Calculated properties

ordered Sc<sub>0.5</sub>In<sub>0.5</sub>N [P3m1] / GW (G0W0@HSE06) / computed maximum bandgap in the neighbourhood of the Fermi energy 2.270 eV / computed gap between the highest occupied and lowest unoccupied levels 2.270 eV
CrWCN [P3m1], S<sub>N</sub>, on 1 of 9 sublattice sites / HSE / ΔE<sub>sub</sub> 1.9 eV
Hf<sub>3</sub>Cu<sub>4</sub>Si<sub>2</sub> [P-62m], neutral Va<sub>Cu</sub> (9-fold site), supercell size: 27 atoms / r²SCAN / average outward displacement of the defect's nearest neighbors -0.078 Å / maximum atomic displacement in the host lattice 0.248 Å
LaPu2B6C3 [R-3m] / PET-OMat-S (machine-learned potential) (remark: not the ground state) / θ<sub>D</sub>^el 519.7 K
Ba2CoGe2O7 [P-421m], neutral H interstitial, 24-atom cell / GGA-PBEsol / total spin moment per cell 5 Bohr magnetons / maximum spin magnetic moment on a single atom 2.394 Bohr magnetons
Bi<sub>3</sub>InTe<sub>6</sub> [Cmc2<sub>1</sub>] / r²SCAN / lattice parameter a 12.45 Å / unit-cell parameter b 15.77 Å / length of lattice vector c 7.451 Å
(11-20)-oriented CaVGe<sub>3</sub> surface [P6<sub>3</sub>/mmc], film 12.3 angstroms in thickness / HISS (remark: doubtful: it includes the strain energy of another functional's geometry) / surface energy per unit area 1.4 J/m²
Mg<sub>3</sub>YNi<sub>8</sub> [R3m], Cd<sub>Mg</sub> (next to 4 Mg and 12 Ni), on 1 of 12 sublattice sites / GGA-PBEsol / density of states within about 0.4 eV of the Fermi energy 0.921 states/eV per atom
Cs2PdI2Cl4 [I4/mmm], neutral I-on-Cl antisite, periodic cell with 36 atoms / DD-r²SCANH / computed maximum bandgap in the neighbourhood of the Fermi energy 1.390 eV / computed gap between the highest occupied and lowest unoccupied levels 1.390 eV
MoRh2 [Pnma], (100) surface, 4.7 Å film / r²SCAN / avg. NN distance r<sub>NN</sub> 2.586 Å / film thickness (nucleus to nucleus) 3.034 Å / minimum distance between any two atoms 2.550 Å
In<sub>2</sub>Al<sub>5</sub>P<sub>4</sub>Sb<sub>3</sub> [Cm], neutral Va<sub>P</sub> (site 2 of 4), 70-atom supercell, elemental reference states / HSE (remark: doubtful: it includes the strain energy of another functional's geometry) / E<sub>form</sub> 3.9 eV
As1 Bi1 K5 Rb1 [P-6m2] / optB88-vdW / computed energy band gap 0.0 eV
In2GaAlSb4 [P-4m2], Cd substituting for In (site 2 of 3), 1 in 8 / r²SCAN+D3(BJ) (remark: doubtful) / total spin moment per cell 0.407 Bohr magnetons / maximum spin magnetic moment on a single atom 0.046 Bohr magnetons
MnCoSn<sub>4</sub> [I422] / r²SCAN / magnetization M 0.7 Bohr magnetons per atom
Si<sub>11</sub>C<sub>3</sub> [Cm] / r²SCAN / density of states within about 0.4 eV of the Fermi energy 0.118 states/eV per atom
TiTe<sub>2</sub> [P6<sub>3</sub>mc] / r²SCAN+D3(BJ) / volume per atom 28 Å^3/atom [experiment: TiTe2 (P-3m1): volume 26.76 Å³/atom (diffraction)]